Crystal & Space group & Case & Theory & Remark & Result & experiment \\
\hline
germanium monoselenide & - & ultrathin sheet & RPBE & - & ionization energy 4.39 eV & - \\
GdScFe4 & F-43m & Zr substituting for Sc, 1 in 4 & DFT-PBEsol & not the ground state & a-axis length 7.001 Å; avg. dopant–NN distance (16 neighbors) 2.933 Å; relative change in mean atomic volume 0.437 % & - \\
AgTlTe (silver thallium telluride) & Pnma & - & MACE-MPA-0 (machine-learned potential) & - & V/N 29.4 Å³ per atom & volume = 27.63 Å³/atom (diffraction) \\
L21 AlRu$_2$Nb & - & neutral vacancy on the Nb sublattice (VNb), 32-atom host supercell, chemical potentials taken from the elemental phases & r²SCAN+rVV10 & doubtful: it includes the strain energy of another functional's geometry & formation energy E$_f$ 5.34 eV & - \\
intermetallic Ir$_2$Pd & I4/mmm & (100) slab, d$_{slab}$ = 6.9 Å & DFT-PBEsol & doubtful: it includes the strain energy of another functional's geometry & surface energy 2.87 J m⁻² & - \\
tetragonal caesium bifluoride & - & neutral Cu interstitial defect (Cu$_\text{i}$), 32-atom host supercell, chemical potentials taken from the elemental phases & DFT (r2SCAN) & doubtful: it includes the strain energy of another functional's geometry & formation energy E$_f$ 2.78 eV & - \\
Pb$_2$HfTiO$_6$ (lead hafnium titanium oxide) & I4/m & - & DFT (LDA) & doubtful & m$_e$* 0.88 m_e & - \\
Sr$_2$FeH$_6$ (strontium iron hydride) & Fm-3m & (111) slab, d$_{slab}$ = 8.6 Å & TPSS & doubtful & calculated lowest direct bandgap 1.478 eV & - \\
intermetallic TiWNi$_2$ & P4/mmm & (110) slab, d$_{slab}$ = 3.7 Å & DFT-PBE & - & net magnetic moment μ 0.00 μ_B/atom & - \\
Ca2TiNbO6 & P4/mmm & - & DFT-PBE & - & heat of formation -2.96 eV/atom & - \\
B2 InY & Pm-3m & - & DFT (LDA) & - & V/N 24.5 Å³ per atom & volume = 27.65 Å³/atom (diffraction) \\
potassium hexaiodorhenate(IV) & Fm-3m & - & hybrid DFT (HSE06) & - & calculated electronic band gap 1.98 eV & - \\
RbBH4 & - & (001) film, about 10 Å thick (on the ordered crystal's own axes), with F for the outermost H & hybrid DFT (HSE06) & - & calculated electronic band gap 6.67 eV & - \\
Sn$_3$S$_4$Se$_2$ & P3m1 & - & PBE+D3(BJ) & - & heat of formation -0.48 eV/atom & - \\
ScYN$_2$ (scandium yttrium nitride) & - & (11-20) surface slab, thickness ≈ 8 Å, Ga substituted for the outermost Sc & DFT-PBE & - & ionization energy 3.43 eV & - \\
AlGaSbAs & I2$_1$2$_1$2$_1$ & - & optB88-vdW & - & heat of formation -0.31 eV/atom & - \\
Hf$_2$Ta$_2$WC$_5$ (hafnium tantalum tungsten carbide) & Imm2 & - & DFT-PBE & doubtful: it includes the strain energy of another functional's geometry & energy relative to the composition-weighted average of Ta$_4$WC$_5$ and Hf$_4$WC$_5$ in their Immm forms -19.96 meV atom⁻¹ & - \\
silicon dioxide & Fddd & - & DFT-PBEsol & - & a-axis length 4.738 Å; lattice constant b 9.483 Å; c 14.80 Å & - \\
fluorite-type SrCl2 & Fm-3m & neutral Sr vacancy, 24-atom cell, Sr-rich & PBE+D3 & - & formation energy E$_f$ 10.40 eV & - \\
intermetallic MoCrAl & I4mm & (110) slab, d$_{slab}$ = 4.4 Å & DFT (r2SCAN) & doubtful & WF 4.81 eV & - \\
In$_2$GaAlN$_4$ (indium gallium aluminum nitride) & P3m1 & (11-20) slab, d$_{slab}$ = 5.1 Å & DFT-PBE & - & conduction band minimum below the vacuum level 4.58 eV & - \\
Cr2PAs & Pmn21 & (100) surface, 7.8 Å film & DFT-PBE & doubtful & WF 4.25 eV & - \\
intermetallic IrPt & Pmmn & (010) slab, d$_{slab}$ = 11.6 Å & DFT-PBE & doubtful: it includes the strain energy of another functional's geometry & surface energy 2.34 J m⁻² & - \\
K$_2$PtS$_2$ (potassium platinum sulfide) & C2/m & Pt-site Cu (CuPt), 1 out of 7 & DFT (LDA) & - & net spin magnetisation per cell 1.001 Bohr magnetons; maximum atom-resolved spin moment 0.309 Bohr magnetons & - \\
rock-salt hafnium mononitride & Fm-3m & - & DFT-PBEsol & - & bulk modulus B 294 GPa & bulk modulus = 306 GPa (rock salt, from single-crystal elastic constants) \\
Rb2PdC2 & P-3m1 & (11-20) surface, 10.7 Å film & DFT (LDA) & - & conduction band minimum below the vacuum level 1.49 eV & - \\
MgCdZn$_2$S$_4$ (magnesium cadmium zinc sulfide) & Cm & (010) slab, d$_{slab}$ = 7.8 Å & DFT (LDA) & doubtful: it includes the strain energy of another functional's geometry & surface energy 0.62 J m⁻² & - \\
KInTe2 & I4/mcm & - & PBEsol+D3(BJ) & - & m$_e$* 0.28 m_e & - \\
titania & Pnma & (010) slab, d$_{slab}$ = 3.8 Å & hybrid DFT (HSE06) & - & conduction band minimum below the vacuum level 3.69 eV & TiO2 (phase not stated): electron affinity = 4.1 eV \\
sodium cuprate(III) & C2/m & O-site F (FO), F doping level: 16.7% & PBE+U & - & net spin magnetisation per cell 1 Bohr magnetons; maximum atom-resolved spin moment 0.533 Bohr magnetons & - \\
HfSn$_2$Se$_6$ (hafnium tin selenide) & C2/m & ultrathin sheet, 1L & PBE0@PBE & - & calculated electronic band gap 1.68 eV & - \\
HgZn$_5$Se$_6$ (mercury zinc selenide) & Pm & neutral vacancy on the Se sublattice (VSe) (site 3 of 6), 24-atom host supercell, chemical potentials taken from the elemental phases & DFT-PBEsol & - & formation energy E$_f$ 3.71 eV & - \\